Computed values

| formula | symmetry | system | theory | remark | result | measured |
|---|---|---|---|---|---|---|
| Hf₂ZrSiO₈ | #38 | lattice fixed to that of Hf₂ZrTiO₈ | GGA-PBEsol | - | calculated band gap Eg 3.22 eV | - |
| SnSiO4 | R-3m | - | SevenNet-0+D3(BJ) (machine-learned potential) | without LO-TO splitting | maximum zone-center phonon frequency (no LO-TO splitting) 1136 1/cm | - |
| SiGe | #194 | - | GGA-PBEsol | - | average volume per atom 17.6 A^3/atom | - |
| Cs₂Sr₂Cl₃I₃ | #115 | - | GGA-PBE | doubtful | average volume per atom 46.2 A^3/atom | - |
| murashkoite (iron(III) phosphide) | - | ε_biax = +2% in the (001) plane, all other strains zero | GGA-PBEsol | not the ground state | calculated band gap Eg 0.00 eV | - |
| TiMoS₄ | #187 | at a pressure of 0.5 GPa | r2SCAN+D3(BJ)-ATM | - | average volume per atom 18.5 A^3/atom | - |
| W2MoSi6 | C222 | - | HSE03 | - | calculated smallest direct gap 0.865 eV | - |
| Fe3SnSi | R3m | -1% biaxial strain in the (0001) plane | PET-OMat-S (machine-learned potential) | - | average volume per atom 14.1 A^3/atom | - |
| BiSb3Se4Te2 | Pm | +1.6% biaxial strain in the (001) plane | PBE+D3(BJ) | - | longest Bi–neighbour distance in the first coordination sphere 3.187 Å; ε⊥ (normal to the (001) plane) -1.798 % | - |
| Ca₂TaSnO₆ | #123 | at a pressure of 2.5 GPa | GGA-PBE | - | N(E) within ~0.2 eV of EF 0.401 states/eV per atom | - |
| NiAuCo2In2 | P3m1 | - | WC | - | average volume per atom 14.6 A^3/atom | - |
| In₂CdSnO₄ | #99 | - | rVV10 | - | average volume per atom 18.1 A^3/atom | - |
| Mg₃S₂Se | #156 | - | MACE-MPA-0 (machine-learned potential) | - | formation energy per atom -1.36 eV atom⁻¹ | - |
| CoNiSi₄ | #123 | uniaxially strained by -2% along [001] | r2SCAN meta-GGA | - | N(E) within ~0.2 eV of EF 0.168 states/eV per atom | - |
| Mg₂PdZn | #123 | uniaxially strained by +1% along [001] | DFT-LDA | - | N(E) within ~0.2 eV of EF 0.307 states/eV per atom | - |
| GeSi3O8 | P-4m2 | at 6 GPa | SCAN | - | calculated smallest direct gap 5.610 eV | - |
| Ni4GeSi | P-6m2 | - | GGA-PBEsol | - | formation energy per atom -0.46 eV atom⁻¹ | - |
| D023 titanium trialuminide | - | - | optB86b-vdW | - | average volume per atom 15.7 A^3/atom | - |
| CuCoS₂ | #166 | - | WC | - | N(E) within ~0.2 eV of EF 0.592 states/eV per atom; average electron speed at the Fermi level 2.850 10⁵ m/s | - |
| GaAl₄As₅ | #82 | lattice fixed to that of GaAl₄P₅ | GGA-PBE | doubtful | effective mass of electrons 0.31 m0 | - |
| HfPtS₄ | #10 | uniaxially strained by -4.5% along [001] | revTPSS | - | calculated smallest direct gap 0.897 eV | - |
| TiPtSe₂Te₂ | #164 | at a pressure of 3 GPa | GGA-PBEsol | - | net magnetization 0.00 μ_B/atom | - |
| IrRhCo₂ | #166 | shear strain of +0.75% between the [0001] and [1-100] directions | vdW-DF2 | - | net magnetization 1.18 μ_B/atom | - |
| cubic perovskite KZnF3 | Pm-3m | - | GGA-PBE | - | static dielectric constant κ 10.1 | static permittivity 8.85 |
| antifluorite disodium selenide | #225 | ε_biax = +2% in the (110) plane, all other strains zero | DFT-LDA | doubtful | hole effective mass mh* harmonically averaged over directions 0.701 m0 | - |
| AlB₅N₆ | #157 | - | RPBE | doubtful: it includes the strain energy of another functional's geometry | formation energy per atom -0.88 eV atom⁻¹ | - |
| C15 CaNi₂ | - | at a pressure of 1.5 GPa | GGA-PBE | - | lattice parameter a 7.166 Å; theoretical density 5.684 g/cm³; average nearest-neighbor distance ⟨dNN⟩ 2.679 Å; average nearest-neighbor distance at the 6-coordinate Ni site 2.534 Å | CaNi2 (cubic Laves phase, Fd-3m) at ambient pressure: a = 7.252 Å (powder XRD) |
| WC-type niobium(III) nitride | - | shear strain of +3.6% between the [1-100] and [11-20] directions | PET-OMat-S (machine-learned potential) | - | strain energy Es 8.575 meV/atom; shear stress 7.016 GPa | - |
| MoV₃Se₈ | #12 | (001) biaxial strain, ε = -1.6% | GGA-PBEsol | - | calculated band gap Eg 0.00 eV | - |
| Hf2SSe3 | Cm | - | rev-vdW-DF2 | - | calculated band gap Eg 0.41 eV | Hf2SSe3 (alloy, P-3m1): band gap 1.35 eV (300 K, optical absorption edge) |
| MnBi₂Te₄ | - | freestanding sheet | vdW-DF2 | - | highest spin moment of any atom 4.554 Bohr magnetons | - |
| HfReS₂Se₂ | - | freestanding sheet, lattice fixed to that of MoReS₂Se₂ | GGA-PBEsol | doubtful | electron work function 5.58 eV | - |